Computed values

| Compound | Space group | Case | experimental value | Method | Remark | Result |
|---|---|---|---|---|---|---|
| Ge2Nb | I4/mmm, #139 | - | Ge2Nb (P6222): formation enthalpy = -20.8 kcal/mol (298 K) | DFT (PBEsol) | - | energy of formation -0.37 eV/atom |
| Cs2F6Pd | Fm-3m, #225 | - | a = 9 Å (diffraction) | DFT (r2SCAN) | - | lattice constant a 8.985 Å; density 4.452 g/cm³; mean distance to the nearest neighbour 2.207 Å |
| GaIrLiNb | F-43m, #216 | - | - | DFT (PBEsol) | doubtful | mean electronic relative permittivity 24.39; long-wavelength refractive index (mean over directions) 4.939 |
| BiGaO6S | P312, #149 | - | - | DFT (r2SCAN) | doubtful: two programs disagree under PBEsol | static permittivity 39.5 |
| B2 LuZn | - | - | - | PET-OMAD-S (machine-learned potential) | - | shear modulus (Hill average) 37.11 GPa; Young's modulus (Hill average) 95.32 GPa; elastic constant C11 105.1 GPa; elastic constant C12 57.89 GPa; elastic constant C44 50.24 GPa; Poisson's ratio (Hill average) 0.284 |
| MoO3-II | - | +4.5% biaxial (001) strain at constant perpendicular cell length | - | r2SCAN+rVV10 | - | lowest optical phonon at the zone centre (negative if imaginary) 97.86 cm⁻¹ |
| Ag2NiPd2 | P2/m, #10 | - | - | hybrid DFT (HSE06) | - | net moment 0.21 μB/atom |
| Cd3LaLuSc | I4/mmm, #139 | - | - | DFT (PBEsol) | - | energy of formation -0.30 eV/atom |
| Al2GaInSSeTe2 | Cm, #8 | - | - | PET-OMat-S+D3(BJ) (machine-learned potential) | - | shear modulus (Hill average) 13.87 GPa; Young's modulus (Hill average) 35.48 GPa; highest zone-centre vibration of the computed cell 372.1 cm⁻¹; energy of mixing from In3GaTe2SeS and Al3GaTe2SeS in the Cm structure -8.824 meV/atom; Poisson's ratio (Hill average) 0.279 |
| Ba2CuZn | R3m, #160 | P = 4.5 GPa | - | DFT (r2SCAN) | - | lowest optical phonon at the zone centre (negative if imaginary) 70.61 cm⁻¹ |
| GaAlNP | P2221 | - | - | DFT (r2SCAN) | - | volume 15.1 Å³/atom |
| AgI6LiPb2 | R3, #146 | P = 8 GPa | - | DFT (r2SCAN) | - | change in volume -20.25 % |
| Sr3AlO4F | I4/mcm | - | - | DD-r2SCANH | - | calculated band gap 7.68 eV |
| CuLaSe2 | R-3m, #166 | - | - | hybrid DFT (HSE06) | - | calculated smallest direct gap 3.414 eV |
| Au3CaSc2 | P4/mmm, #123 | - | - | PET-MAD-S 1.6 (machine-learned potential) | without LO-TO splitting | top optical phonon 230 cm-1 |
| CoIrMoW | Pmmm, #47 | - | - | DFT (PBEsol) | - | volume 13.7 Å³/atom |
| OSc3Sn | Pm-3m, #221 | - | - | vdW-DF3-opt2 | - | Poisson's ratio (Hill average) 0.349; longitudinal speed of sound in a polycrystal 5.448 km/s; transverse speed of sound in a polycrystal 2.624 km/s; elastic Debye temperature 340.4 K |
| TiCrRu6 | P4/mmm | - | - | DFT (PBEsol) | - | volume 13.4 Å³/atom |
| ilmenite-type GeMgO3 | R-3, #148 | - | GeMgO3 (Pbca): optical gap = 5.68 eV (polycrystal, 295 K, diffuse reflectance) | ωB97X | - | calculated smallest direct gap 11.32 eV |
| CdS4Zn3 | P-43m, #215 | - | - | DFT (r2SCAN) | - | density 4.334 g/cm³; mean distance to the nearest neighbour 2.369 Å; lattice constant a 5.511 Å; mean distance from the Cd site to its 4 nearest neighbours 2.506 Å |
| NiRuSr | Imma, #74 | - | - | vdW-DF3-opt1 | - | volume 17.5 Å³/atom |
| AsGaIn3P3 | Amm2, #38 | +1% biaxial strain parallel to (001) | - | hybrid DFT (HSE06) | - | volume 25.2 Å³/atom |
| 1T-Te2Ti | P-3m1, #164 | - | - | HSE06+D3(BJ) | - | density of states within about 0.4 eV of the Fermi level 0.317 states/eV per atom |
| H2LiNaS2 | C2, #5 | - | - | PET-OMAD-S (machine-learned potential) | - | energy of formation -0.74 eV/atom |